Calculations on LuScTe2BrCl [Pmm2, orthorhombic] ((001)-plane biaxial strain: -1.5%) with PET-OMAD-S+D3(BJ) (machine-learned potential) yield a volume of 28 Å^3/atom. Calculations on YLu3Sb2Se2 [Cm] with SevenNet-0 (machine-learned potential) yield a volume of 26 Å^3/atom. With PBEsol, we obtain for HfRh2Cu [Fm-3m, cubic] a volume of 15 Å^3/atom. Calculations on indium(III) sulfide (In2S3) [C2/m, monoclinic] ((001)-plane biaxial strain: +1%) with LDA yield a volume of 23 Å^3/atom. When unstrained In2S3 (R-3c) is measured, the volume is 21.83 Å³/atom (diffraction). Calculations on WGa2 [Cmcm, orthorhombic] with HSE12s yield a volume of 15 Å^3/atom. Calculations on Ti2Li [I4/mmm] with r2SCAN yield a volume of 18 Å^3/atom. With CHGNet 0.3.0 (machine-learned potential), we obtain for SbScO3 [R3m, rhombohedral] a volume of 16 Å^3/atom. Calculations on LaRu2Cu2C [P4/mmm, tetragonal] with PBEsol yield a volume of 15 Å^3/atom. Calculations on ScIn2AlN4 [Cmmm, orthorhombic] (under an applied pressure of 6 GPa) with OFR2 yield a volume of 11 Å^3/atom. Calculations on HfTiTa6Si4 [Amm2, orthorhombic] with r2SCAN yield a volume of 16 Å^3/atom. With PET-OMat-S+D3(BJ) (machine-learned potential), we obtain for InAl5AsSb5 [P3m1] (at 3 GPa) a volume of 28 Å^3/atom. With LDA, we obtain for Nb4N2PAs [P-6m2] a volume of 13 Å^3/atom.